[revTPSS] Ba2BeN2 in I4/mmm, -1.5% strain applied along the [100] axis: volume = 20.2 Å^3/atom
[HSE06] Y2IrPdC in P4/mmm: volume = 18.8 Å^3/atom
[r2SCAN+rVV10] kesterite Cu2ZnSnSe4 in I-4, +1% equibiaxial strain in (100): volume = 22.9 Å^3/atom; vs observed: unstrained Cu2ZnSnSe4 (I-42m): volume 22.93 Å³/atom (diffraction)
[AM05] Hf2SnBi3 in P-4m2: volume = 25.1 Å^3/atom
[optPBE-vdW] BaAuAgGe2 in F222: volume = 23.8 Å^3/atom
[r2SCAN] BaSr2S3 in Immm: volume = 31.1 Å^3/atom
[LDA] BaMgPdCd in R3m: volume = 26.3 Å^3/atom
[BEEF-vdW] NaAgSe in P6_3/mmc: volume = 23.6 Å^3/atom
[SevenNet-l3i5+D3(BJ) (machine-learned potential)] Li2TeSeO6F2 in Cm: volume = 14.1 Å^3/atom
[PBEsol] Ca5MgSe6 in Cm: volume = 32.9 Å^3/atom
[Stillinger-Weber (force field)] ordered ZnS0.5Se0.5 in P-4m2: volume = 21.3 Å^3/atom
[PET-OMAD-S (machine-learned potential)] ordered ZnSe0.375Te0.625 in P3m1: volume = 25.9 Å^3/atom